Cu2Mg(PO4)2 (P1) by r2SCAN → density 3.98 g/cm³, energy above competing phases 4 meV/atom, cohesive energy 5.06 eV/atom
CaMn₂TeCl₄ (P3̄m1) by PBE+U → volume 29.4 Å³/atom
MgMoTeO₆ (P2₁2₁2) by r2SCAN → volume 13.2 Å³/atom; vs expt.: volume 13.12 Å³/atom (296 K, diffraction)
NiF3 (R-3) by HSE06 → volume 11.2 Å³/atom
CoAs₂O₄ (P4₂/mbc) by r2SCAN+U → volume 14.2 Å³/atom
vacancy-ordered double perovskite Cs₂ZrCl₆ by r2SCAN+rVV10 → volume 30.5 Å³/atom; vs expt.: volume 31.31 Å³/atom (diffraction)
NaV₂O₄ (Pmc2₁) by r2SCAN+U → formation energy -2.44 eV/atom
CaTi2O5 (C2/m) by r2SCAN → volume 11.3 Å³/atom